Calculated properties

evGW0@r2SCAN predicts that rubidium iodate [Pmn2_1] has a calculated band-gap energy of 4.12 eV. Experimentally, RbIO3 (R3m) has a band gap of 4.0 eV (powder). BLYP predicts that RbMgBi [P4/nmm] has a calculated band-gap energy of 0.24 eV. vdW-DF3-opt1 gives ScSbO4 [P2/c] a calculated band-gap energy of 2.92 eV. PBEsol+SOC predicts that Ag2Au [Cmcm] has a calculated band-gap energy of 0.00 eV. HSE12s predicts that ordered Mg0.2Zn0.8Se0.6Te0.4 [Cm] (biaxial ε∥ = +2%, (001) plane) has a calculated band-gap energy of 2.30 eV. HSE12 gives CaBi2SnO6 [R3] (uniaxially strained by +1% along [11-20], zero transverse strain) a calculated band-gap energy of 4.74 eV. TASK gives Ba2TlTaO6 [Fm-3m] (+0.8% uniaxial deformation along [001]) a calculated band-gap energy of 3.23 eV. HSE12s gives molybdenum diphosphide [Cmc2_1] a calculated band-gap energy of 0.00 eV. Measurements on it find a band gap of 0 eV (orthorhombic Cmc21, metallic, no gap). r²SCAN predicts that Ga2Al [C2/m] has a calculated band-gap energy of 0.00 eV. HSE06 predicts that ordered Mg0.5Hg0.5GeTe2 [P2/m] (with the lattice vectors of MgSn2HgTe4) has a calculated band-gap energy of 0.00 eV. r²SCAN predicts that Li7TaO6 [R3] (-1.5% biaxial strain in the (11-20) plane) has a calculated band-gap energy of 5.02 eV. HSE06 gives La4N2S3 [C2/c] (uniaxially strained by +3% along [010], zero transverse strain) a calculated band-gap energy of 2.61 eV. HSE06 gives Sc3Rh2In3 [P-62m] a calculated band-gap energy of 0.00 eV. r²SCAN predicts that Al2B3P5 [Imm2] has a calculated band-gap energy of 0.51 eV. HISS gives ordered Sr0.5Ca0.5LaPt4 [C2/m] a calculated band-gap energy of 0.00 eV. PBEsol gives rock-salt ZnO [Fm-3m] (-0.5% uniaxial strain along [111]) a calculated band-gap energy of 0.82 eV. As measured, unstrained ZnO (wurtzite, P63mc) has a band gap of 3.4 eV (300 K). HSE06 gives Ti2RhPtAl2 [P-6m2] a calculated band-gap energy of 0.00 eV. HSE06 gives ordered In0.5Al0.5P0.5As0.5 [R3m] (+3% biaxial (0001) strain at constant perpendicular cell length) a calculated band-gap energy of 1.60 eV. HISS gives Sc2HfIn3 [P4/mmm] a calculated band-gap energy of 0.00 eV. Hartree-Fock predicts that RbInO2 [R-3m] (-1.5% uniaxial deformation along [0001]) has a calculated band-gap energy of 11.75 eV. r²SCAN gives LaAg5 [P6/mmm] a calculated band-gap energy of 0.00 eV. B1WC gives AgCuAl2S4 [I-42m] a calculated band-gap energy of 2.47 eV. evGW0@PBEsol predicts that zinc indium selenide [P-42m] has a calculated band-gap energy of 1.79 eV. Experiment gives ZnIn2Se4 (phase not stated) a band gap of 1.82 eV (single crystal, photoelectric measurements). HSE06 gives InGa2B2As5 [R3m] (under an applied pressure of 6 GPa) a calculated band-gap energy of 0.34 eV. LDA gives Ba2WO5 [Pnma] (+3.6% uniaxial deformation along [100]) a calculated band-gap energy of 2.82 eV. Measurements on unstrained Ba2WO5 (Pnma) find a band gap of 3.9 eV (powder, UV-vis diffuse reflectance). HISS predicts that NbCo2Si2 [I4/mmm] has a calculated band-gap energy of 0.00 eV. r²SCAN predicts that Al2Se5 [I4/m] (+1% biaxial strain in the (001) plane) has a calculated band-gap energy of 1.90 eV. ωB97X gives NaSnGaF6 [P3] (with the lattice vectors of InSnGaF6) a calculated band-gap energy of 9.92 eV. HSE06 gives CuAs [P-3m1] a calculated band-gap energy of 0.00 eV. AM05 gives TiZn3 [P6_3/mmc] a calculated band-gap energy of 0.00 eV. HSE06 predicts that MgCu2Te2 [R-3m] has a calculated band-gap energy of 1.53 eV. revPBE0 gives Pb4HgS5 [R-3m] a calculated band-gap energy of 1.68 eV.